First-principles data

Calculations on rock-salt TaC in Fm-3m with r2SCAN (remark: without LO-TO splitting) yield a highest phonon wavenumber at q = 0 (without LO–TO splitting) of 541 1/cm. Calculations on ZnO in F-43m (-1% biaxial strain in the (111) plane) with PBEsol yield a polycrystalline longitudinal sound velocity of 5.930 km/s, a polycrystalline transverse sound velocity of 2.545 km/s and a θ_D from the mean sound velocity of 377.6 K. In experiments on unstrained ZnO (P63mc), the transverse speed of sound is 2.84 km/s (Voigt-Reuss-Hill average of measured elastic constants) and the Debye temperature is 416 K. In experiments on unstrained ZnO (hexagonal, point group 6mm, P63mc), the longitudinal speed of sound is 6400 m/s (single crystal, extensional mode). With r2SCAN, we obtain for YInN₂ in P3m1 (remark: doubtful) a hole effective mass m_h* harmonically averaged over directions of 1.681 m_0. With PBEsol, we obtain for T2-MgAl₂C₂ in P3̄m1 a θ_D from the mean sound velocity of 826.2 K.